According to DFT-r2SCAN, Na2AgCoF6 in P21/c has a formation enthalpy of -2.33 eV per atom.
At the DD-r²SCANH with spin-orbit coupling level, PbIF in P4/nmm shows a computed band gap of 3.06 eV.
According to DFT-PBE, BaK2Sn4 in I4/mcm has an atomic volume of 40.3 Å^3/atom.
At the DFT-r2SCAN level, CoRh2Sn in I4/mmm shows a magnetic moment of 0.69 Bohr magnetons per atom. Experiment gives it a saturation moment per atom of 0.61 μB.